First-principles data

SevenNet-l3i5 (machine-learned potential) predicts that zinc zirconate (ZnZrO3) (R3c) has an elastic constant C44 of 53.80 GPa, a Poisson's ratio (Hill average) of 0.323, a longitudinal speed of sound in a polycrystal of 6.325 km/s, a transverse speed of sound in a polycrystal of 3.236 km/s and an elastic Debye temperature of 469.0 K.

LDA gives wurtzite InN (P63mc) (remark: doubtful) an elastic constant C44 of 48.69 GPa, a Poisson's ratio (Hill average) of 0.330, a Vickers hardness (empirical estimate) of 8.360 GPa, a longitudinal speed of sound in a polycrystal of 5.581 km/s, a transverse speed of sound in a polycrystal of 2.811 km/s and an elastic Debye temperature of 378.3 K. In the lab, it shows a Knoop hardness of 1140 kgf/mm² (wurtzite) and a Debye temperature of 660 K (298 K). In the lab, InN (P63mc) shows a C44 of 55 GPa (film, grazing-incidence inelastic x-ray scattering).

PET-MAD-S 1.6 (machine-learned potential) gives Ga5AlN4P2 (P3m1) an elastic constant C44 of 67.31 GPa.

PBEsol gives B2 AuLu an elastic constant C44 of 45.90 GPa, a Poisson's ratio (Hill average) of 0.335, a longitudinal speed of sound in a polycrystal of 3.312 km/s, a transverse speed of sound in a polycrystal of 1.651 km/s and an elastic Debye temperature of 200.3 K.

MACE-MPA-0 (machine-learned potential) gives Co2PtSi6 (P-3m1) an elastic constant C44 of 47.87 GPa.

PET-OMat-S (machine-learned potential) predicts that HfZrGa6 (I4mm) has an elastic constant C44 of 46.78 GPa.

PET-OMat-S (machine-learned potential) predicts that Ru2RhNiAl4 (R-3m) has an elastic constant C44 of 104.2 GPa, a Poisson's ratio (Hill average) of 0.255, a longitudinal speed of sound in a polycrystal of 6.672 km/s, a transverse speed of sound in a polycrystal of 3.826 km/s and an elastic Debye temperature of 536.5 K.

MACE-MPA-0 (machine-learned potential) predicts that In3Ga2N4As (R3m) has an elastic constant C44 of 37.54 GPa, a Poisson's ratio (Hill average) of 0.313, a Vickers hardness (empirical estimate) of 6.227 GPa, a longitudinal speed of sound in a polycrystal of 4.955 km/s, a transverse speed of sound in a polycrystal of 2.584 km/s and an elastic Debye temperature of 337.9 K.

MACE-MPA-0+D3(BJ) (machine-learned potential) predicts that Sc2InGaO6 (R3) has an elastic constant C44 of 71.21 GPa, a Poisson's ratio (Hill average) of 0.310, a longitudinal speed of sound in a polycrystal of 7.080 km/s, a transverse speed of sound in a polycrystal of 3.714 km/s and an elastic Debye temperature of 547.3 K.

PET-OMat-S (machine-learned potential) gives PbSnSe2 (R-3m) (in the PbSnS2 lattice) an elastic constant C44 of 58.10 GPa.

GFN1-xTB (tight binding) gives gallium arsenide (GaAs) (P63mc) (in the InAs lattice) an elastic constant C44 of 21.02 GPa, a Poisson's ratio (Hill average) of 0.151, a longitudinal speed of sound in a polycrystal of 3.643 km/s, a transverse speed of sound in a polycrystal of 2.336 km/s and an elastic Debye temperature of 251.2 K. Experiment gives unstrained GaAs (F-43m) a Poisson's ratio of 0.24, a longitudinal speed of sound of 5.15 km/s (acoustic velocity for backward Brillouin scattering) and a transverse speed of sound of 3.35 km/s (300 K). Experiment gives unstrained GaAs (zincblende, F-43m) a Debye temperature of 344 K (300 K).

PET-OMat-S (machine-learned potential) gives LaOs3Si2 (P6/mmm) an elastic constant C44 of 101.1 GPa, a Poisson's ratio (Hill average) of 0.337, a longitudinal speed of sound in a polycrystal of 4.932 km/s, a transverse speed of sound in a polycrystal of 2.447 km/s and an elastic Debye temperature of 317.5 K.

PBEsol gives Co3Fe (Pm-3m) an elastic constant C44 of 148.7 GPa, a largest spin moment on one atom of 2.484 μB, a Poisson's ratio (Hill average) of 0.308, a longitudinal speed of sound in a polycrystal of 6.202 km/s, a transverse speed of sound in a polycrystal of 3.269 km/s and an elastic Debye temperature of 495.9 K.

MACE-MPA-0 (machine-learned potential) gives TiNb4VN6 (P3m1) an elastic constant C44 of 153.5 GPa.

MACE-MPA-0 (machine-learned potential) predicts that GeV4C4Sn (P3m1) has an elastic constant C44 of 34.23 GPa, a Poisson's ratio (Hill average) of 0.393, a longitudinal speed of sound in a polycrystal of 5.625 km/s, a transverse speed of sound in a polycrystal of 2.364 km/s and an elastic Debye temperature of 335.2 K.

PET-MAD-S 1.6+D3(BJ) (machine-learned potential) gives InGa3Te4 (P3m1) an elastic constant C44 of 10.44 GPa and a Poisson's ratio (Hill average) of 0.246.

PBE gives WC-type hafnium monosulfide (P-6m2) an elastic constant C44 of 141.2 GPa, a Poisson's ratio (Hill average) of 0.244, a longitudinal speed of sound in a polycrystal of 5.248 km/s, a transverse speed of sound in a polycrystal of 3.054 km/s and an elastic Debye temperature of 391.0 K.

r²SCAN gives Li2PtIn (F-43m) an elastic constant C44 of 47.31 GPa and a Poisson's ratio (Hill average) of 0.361.

MACE-MPA-0 (machine-learned potential) gives La5ScO9 (R3) an elastic constant C44 of 48.86 GPa, a Poisson's ratio (Hill average) of 0.342, a longitudinal speed of sound in a polycrystal of 4.505 km/s, a transverse speed of sound in a polycrystal of 2.207 km/s and an elastic Debye temperature of 291.8 K.

PET-OMat-S (machine-learned potential) gives HfNbAl3C4 (P-6m2) an elastic constant C44 of 156.9 GPa.

PET-OMAD-S+D3(BJ) (machine-learned potential) predicts that GeSi5C6 (P3m1) (in the SnSi5C6 lattice) has an elastic constant C44 of 140.3 GPa.

MACE-MPA-0 (machine-learned potential) predicts that ScCu2GaO4 (P-3m1) has an elastic constant C44 of 25.56 GPa, a Poisson's ratio (Hill average) of 0.344, a longitudinal speed of sound in a polycrystal of 6.120 km/s, a transverse speed of sound in a polycrystal of 2.984 km/s and an elastic Debye temperature of 431.0 K.

LDA predicts that BiSb7 (R3m) has an elastic constant C44 of 34.94 GPa, a Poisson's ratio (Hill average) of 0.256, a longitudinal speed of sound in a polycrystal of 3.394 km/s, a transverse speed of sound in a polycrystal of 1.945 km/s and an elastic Debye temperature of 205.6 K.

PET-OMat-S (machine-learned potential) gives MnPtO3 (R3c) an elastic constant C44 of 78.90 GPa, a Poisson's ratio (Hill average) of 0.345, a longitudinal speed of sound in a polycrystal of 5.270 km/s, a transverse speed of sound in a polycrystal of 2.563 km/s and an elastic Debye temperature of 379.7 K.

PBEsol predicts that CsLuF4 (R-3m) (in the RbLuF4 lattice) has an elastic constant C44 of 36.82 GPa, a Poisson's ratio (Hill average) of 0.354, a longitudinal speed of sound in a polycrystal of 4.292 km/s, a transverse speed of sound in a polycrystal of 2.042 km/s and an elastic Debye temperature of 272.2 K.

PBEsol gives Li3SrGaTe4 (P-43m) an elastic constant C44 of 8.25 GPa.

GFN1-xTB (tight binding) predicts that Ge3C (P-4m2) has an elastic constant C44 of 50.10 GPa, a Poisson's ratio (Hill average) of 0.291, a Vickers hardness (empirical estimate) of 7.029 GPa, a longitudinal speed of sound in a polycrystal of 5.495 km/s, a transverse speed of sound in a polycrystal of 2.986 km/s and an elastic Debye temperature of 376.5 K.

MACE-MPA-0 (machine-learned potential) predicts that CdMgSn2O6 (R3) has an elastic constant C44 of 42.42 GPa.

PET-OMat-S (machine-learned potential) gives molybdenum diboride (MoB2) (P63/mmc) an elastic constant C44 of 213.3 GPa.

Stillinger-Weber (force field) gives wurtzite cadmium selenide an elastic constant C44 of 28.93 GPa, a Poisson's ratio (Hill average) of 0.255, a longitudinal speed of sound in a polycrystal of 4.074 km/s, a transverse speed of sound in a polycrystal of 2.335 km/s and an elastic Debye temperature of 255.3 K. Experiment gives CdSe (P63mc) a C44 of 13 GPa (hexagonal, 298 K, ultrasound), a Poisson's ratio of 0.37, a longitudinal speed of sound of 3.57 km/s (single crystal, low temperature, resonant Brillouin scattering), a transverse speed of sound of 1540 m/s (hexagonal, class 6mm, piezoelectrically stiffened shear mode v4D) and a Debye temperature of 181 K.

PET-MAD-S 1.6 (machine-learned potential) predicts that In2PAs (I-42d) has an elastic constant C44 of 36.58 GPa, a Poisson's ratio (Hill average) of 0.306, a Vickers hardness (empirical estimate) of 4.061 GPa, a longitudinal speed of sound in a polycrystal of 4.319 km/s, a transverse speed of sound in a polycrystal of 2.284 km/s and an elastic Debye temperature of 253.3 K.

MACE-MPA-0 (machine-learned potential) predicts that Zr4IrCu3 (P4/mmm) has an elastic constant C44 of 45.89 GPa.